Calculations on a 2D form of SnZrF$_{6}$ (+0.5% biaxial strain in its plane) with HSE06@PBE yield an ionization potential of 7.82 eV. With PET-OMat-S (machine-learned potential), we obtain for Ta3WVC5 in R3m a shear modulus (Hill average) of 176.0 GPa, a Young's modulus (Hill average) of 445.9 GPa, an elastic constant C11 of 536.3 GPa, an elastic constant C12 of 195.8 GPa, an elastic constant C13 of 221.6 GPa and an elastic constant C33 of 521.8 GPa. With DFT-LDA, we obtain for monoclinic V$_{2}$TaNbO$_{8}$ in Pm (spins alternating (010) planes) a volume of 10.5 Å³/atom. Calculations on hexagonal AlN in P6$_{3}$/mmc (started as NiAs type) with PBE+D3(BJ) yield a computed band gap of 4.76 eV. When AlN (P63mc) is measured, the band gap is 6.28 eV. Calculations on a 2D form of HfSn$_{2}$SSe$_{5}$ (+1% uniaxial strain along a shortest lattice vector, other dimensions held) with DFT (PBE) yield a mean distance to the nearest neighbour of 2.682 Å, a height between the outermost atoms of 3.210 Å, a shortest distance from Sn to its first shell of neighbours of 2.626 Å and a longest distance from Sn to its first shell of neighbours of 2.781 Å. With r2SCAN meta-GGA, we obtain for Pd3P in Pnma (+0.8% uniaxial strain along [010]) a longest distance from Pd to its first shell of neighbours of 2.627 Å and a mean transverse strain of -0.276 %. With PBE+D3(BJ), we obtain for 1T-TiSe$_{2}$ (-2.4% biaxial strain in the (0001) plane) a density of states within about 0.2 eV of the Fermi level of 0.334 states/eV per atom, a mean Fermi velocity of 4.626 10⁵ m/s, an energy relative to the unstrained cell of 10.63 meV/atom and a mean in-plane stress, positive in tension of -3.399 GPa. Calculations on trigonal YScAl$_{2}$O$_{6}$ in P$\bar{3}$m1 with DFT (PBEsol) yield a hole mass (harmonic mean over directions) of 1.147 m_e. With DFT (PBE), we obtain for GaN (+2% biaxial strain in the (0001) plane) a lattice constant a of 3.283 Å, a lattice constant c of 5.197 Å, a density of 5.734 g/cm³, a mean distance to the nearest neighbour of 1.980 Å, a shortest distance from Ga to its first shell of neighbours of 1.980 Å and a longest distance from Ga to its first shell of neighbours of 1.994 Å. Experimentally, unstrained GaN (P63mc) has a density of 6.1 g/cm³ (298 K). Experimentally, unstrained GaN (wurtzite, P63mc) has a = 3.189, c = 5.186 Å (quoted experimental value). With PBE+rVV10L, we obtain for trigonal Nb$_{4}$ZrSe$_{9}$Te in P3m1 a density of states within about 0.4 eV of the Fermi level of 0.511 states/eV per atom. Calculations on InSb with r2SCAN meta-GGA yield a bulk modulus of 42 GPa. As measured, InSb (F-43m) has a bulk modulus of 46 GPa (zincblende). With SevenNet-0+D3(BJ) (machine-learned potential), we obtain for hexagonal InGaSSe in P$\bar{6}$m2 (remark: without LO-TO splitting) a highest zone-center phonon of 278 cm-1.